First-principles data

Crystal & Symmetry & Case & lab value & Theory & Remark & Volume [Å³/atom] \\
\hline
YbNiIn$_5$ & P4/mmm & - & - & MACE-MPA-0 (machine-learned potential) & - & 23.3 \\
BaMgMnO$_4$ & I4mm & - & - & DFT-PBEsol & doubtful: it relaxed to a cell whose proportions differ from the given one's by over 8% & 13.1 \\
rubidium tellurate & I4/mmm & - & - & DFT (LDA) & - & 15.2 \\
Pt3Ag5 & Cmmm & - & - & PET-MAD-S 1.6 (machine-learned potential) & - & 16.4 \\
pyrite-type lead(IV) oxide & - & under biaxial strain of +1% in the (001) plane & unstrained PbO2 (P42/mnm): volume 13.87 Å³/atom (diffraction) & AM05 & - & 13.1 \\
Na$_2$AlH$_5$ & P4/mmm & - & - & DFT-r2SCAN & - & 11.9 \\
NiPdAuZn$_3$ & I4/mmm & - & - & r2SCAN+rVV10 & - & 13.5 \\
HfZrNi$_8$As$_4$ & Cmmm & under biaxial strain of -1% in the (100) plane & - & DFT-PBEsol & - & 12.8 \\
BiP & P21/m & at 0.5 GPa & - & MACE-MPA-0 (machine-learned potential) & doubtful & 26.9 \\
Ag$_2$SiSe$_3$ & Cmc2$_1$ & - & - & DFT-r2SCAN & - & 24.7 \\
NaZnAs & P6$_3$/mmc & - & - & SevenNet-l3i5 (machine-learned potential) & - & 22.5 \\
B2 IrAl & - & - & - & optB88-vdW & - & 13.9 \\